Compound; Space group; Case; experiment; Functional; Remark; Result
ordered Sc₀.₅In₀.₅N; R3̄m, #166; -; -; SevenNet-0 (machine-learned potential); -; formation energy -0.8 eV/atom
hcp cobalt metal; P6₃/mmc, #194; at 10 GPa; Co (P63/mmc) at ambient pressure: ordered moment 1.71 μB (powder, for Co); LDA; -; "density of states within about 0.2 eV of the Fermi level 0.915 states/eV per atom; spin polarisation near the Fermi level -43.98 %; largest spin moment on one atom 1.550 μB"
thallium lead triiodide; Pm3̄m, #221; at 2 GPa; TlPbI3 (Cmcm) at ambient pressure: volume 40.81 Å³/atom (diffraction); PBE; -; volume 46 Å³/atom
WPI; P6̄m2, #187; -; -; LDA; -; density of states within about 0.2 eV of the Fermi level 0.558 states/eV per atom
Au₄Li; R3̄m, #166; -1.5% biaxial strain in the (0001) plane, other dimensions held; -; PBE; -; "density of states within about 0.2 eV of the Fermi level 0.273 states/eV per atom; energy relative to the unstrained cell 7.008 meV/atom; mean in-plane stress, positive in tension -4.207 GPa"
wurtzite Si₀.₅Ge₀.₅; P6₃mc, #186; -2.4% biaxial strain in the (0001) plane, other dimensions held; Si0.5Ge0.5 (diamond-type random alloy, Fd-3m): highest zone-centre phonon 490 cm⁻¹ (film, 300 K, Raman scattering); Tersoff (force field); without LO-TO splitting; highest zone-center phonon 478 cm-1
LaScTa₂O₈; Cm, #8; +0.75% biaxial strain in the (001) plane; -; PBEsol; -; "energy relative to the unstrained cell 1.108 meV/atom; mean in-plane stress, positive in tension 1.768 GPa"
Cu₃NbSe₃S; R3m, #160; +2% biaxial strain in the (11-20) plane; -; r2SCAN; -; "lattice constant c 10.08 Å; density 5.035 g/cm³; mean distance to the nearest neighbour 2.368 Å; shortest distance from Cu to its first shell of neighbours 2.323 Å; longest distance from Cu to its first shell of neighbours 2.501 Å; strain normal to the (11-20) plane -1.190 %"